Calculated properties

Formula; Symmetry; System; Method; Remark; Result; experiment
hexagonal copper indium tin oxide (CuIn2SnO6); No. 187; -0.5% biaxial strain parallel to (0001); r2SCAN; -; strain along the (0001) plane normal 0.532 %; -
Janus SnSSe; P3m1; P3m1 order with 50% unlike pairs; rev-vdW-DF2; -; energy relative to the P3m1 ordering with 20% unlike pairs 2.370 meV/atom; -
trigonal Al2In4NSb5; No. 156; -; MACE-MPA-0 (machine-learned potential); -; E_form 0.0 eV/atom; -
trigonal cadmium zinc telluride (CdZnTe2); No. 156; -; RPBE; -; average volume per atom 34 Å3/atom; -
monoclinic AgCu2Al3 intermetallic; No. 10; under +2.25% shear between [100] and [010]; r2SCAN; -; "N(E) within ~0.2 eV of EF 0.292 states/eV per atom; E(ε) − E(0) 0.815 meV/atom; shear stress component 0.820 GPa"; -
trigonal AlAsIn2Sb2; No. 156; -; r2SCAN; without LO-TO splitting; maximum zone-center phonon frequency (no LO-TO splitting) 318 1/cm; -
tetragonal CGe2Mn2Y; No. 123; under +0.75% shear between [100] and [001]; PBE; -; "N(E) within ~0.2 eV of EF 0.636 states/eV per atom; spin polarization near the Fermi level -21.97 %; maximum site-projected spin moment 0.631 μB; E(ε) − E(0) 0.197 meV/atom; shear stress component 0.594 GPa"; -
C54 TiSi2; Fddd; at 9 GPa; LDA; -; average volume per atom 13 Å3/atom; TiSi2 (Fddd) at ambient pressure: volume = 14.14 Å³/atom (diffraction)
full-Heusler Co2SnTi; -; -; PBE; -; "a-axis length 6.091 Å; theoretical density 8.362 g cm⁻³; nearest-neighbor distance averaged over all atoms 2.637 Å"; a = 6.067 Å (diffraction), density = 8.49 g/cm³ (AlCu2Mn type, X-ray density)
monoclinic aluminum vanadium nitride (Al3V3N8); No. 6; -; HSE06; -; calculated Eg 1.1 eV; -
rhombohedral Al2MgS2Se2; No. 166; -0.8% biaxial strain parallel to (0001); HSE06; -; calculated lowest direct band-gap energy E_dir 3.505 eV; -
monoclinic magnesium cadmium zinc oxide (MgCdZn4O6); No. 8; -2.4% [010] uniaxial strain; PBE; -; "maximum distance from Mg to its first-shell neighbors 2.008 Å; mean strain normal to the load axis 0.810 %"; -
cubic PtSTe; No. 216; -; CHGNet 0.3.0 (machine-learned potential); -; average volume per atom 25 Å3/atom; -
NaCuLu2O4; I-4m2; -; PBEsol; -; "VRH shear modulus G 52.03 GPa; Hill-averaged Young's modulus 137.9 GPa; C11 238.8 GPa; C12 166.6 GPa; C13 91.84 GPa; C33 127.4 GPa"; -
orthorhombic tantalum niobium phosphide (TaNbP2); No. 25; -1% biaxial strain parallel to (010); r2SCAN; -; "N(E) within ~0.2 eV of EF 0.096 states/eV per atom; E(ε) − E(0) 3.588 meV/atom; avg. in-plane stress (+ = tension) -3.510 GPa"; -
CsCl-type AlSb; -; -; PBEsol; doubtful; average vF 13.24 10⁵ m/s; -
rhombohedral hafnium tin selenide (HfSnSe4); No. 166; -; PBEsol; -; N(E) within ~0.2 eV of EF 0.374 states/eV per atom; -
monoclinic CHf3N2; No. 12; -; LAK; doubtful: it includes the strain energy of another functional's geometry; E_form -1.6 eV/atom; -
tetragonal CN3Nb2Ta2; No. 139; -; optB88-vdW; doubtful: it includes the strain energy of another functional's geometry; E_form -1.1 eV/atom; -
cubic MnZn intermetallic; No. 221; -; RPBE; not the ground state; maximum site-projected spin moment 3.151 μB; Mn0.50Zn0.50 (alloy, β1, CsCl type, Pm-3m): ordered moment = 3.4 μB (for Mn, canted, total Mn moment, neutron diffraction)
β-O7Si2Y2; -; -; PBEsol; -; average volume per atom 13 Å3/atom; volume = 12.91 Å³/atom (100 K, diffraction)
monoclinic hafnium titanium oxide (HfTiO4); No. 7; (010) plane strained biaxially by -1.5%, remaining dimensions unchanged; PBEsol; doubtful; orientationally averaged effective hole mass (harmonic average) 3.056 m₀; -
lead tin sulfide (PbSnS2); -; 2D sheet; HSE06@PBE; doubtful; E_vac − E_CBM 3.2 eV; -
YAlO3; R32; -; PBE; -; E_form -3.1 eV/atom; YAlO3 (perovskite, Pnma): formation enthalpy = -1813.4 kJ/mol (298 K)
orthorhombic Fe4Co3Ni intermetallic; No. 25; -2% biaxial strain parallel to (010); PBEsol; doubtful; "a-axis length 2.426 Å; unit-cell parameter b 7.975 Å; lattice constant c 4.165 Å; theoretical density 9.458 g cm⁻³; nearest-neighbor distance averaged over all atoms 2.405 Å; smallest first-neighbour distance of nickel 2.407 Å"; -
delta-MoN; P63mc; +1% uniaxial strain along [0001]; PBE; -; mean strain normal to the load axis -0.299 %; -
trigonal Re4SSeTe6; No. 156; -; HSE06; doubtful; net magnetization 0.2 μB per atom; -
trigonal PbSSeZn; No. 156; -; GW (G0W0 from PBEsol); -; calculated lowest direct band-gap energy E_dir 0.949 eV; -
MoVS4; P-6m2; -; PBE; doubtful: it includes the strain energy of another functional's geometry; E_form -0.9 eV/atom; -
MoSSe; -; 2D sheet, biaxial strain ε∥ = +2%; PBE0@PBE; -; E_vac − E_VBM 6.1 eV; -
Cr4O5; Cmcm; -; MACE-MPA-0 (machine-learned potential); -; average volume per atom 11 Å3/atom; -
orthorhombic HgMg2STe3Zn; No. 25; (001) plane strained biaxially by +1%, remaining dimensions unchanged; LDA; -; calculated Eg 0.6 eV; -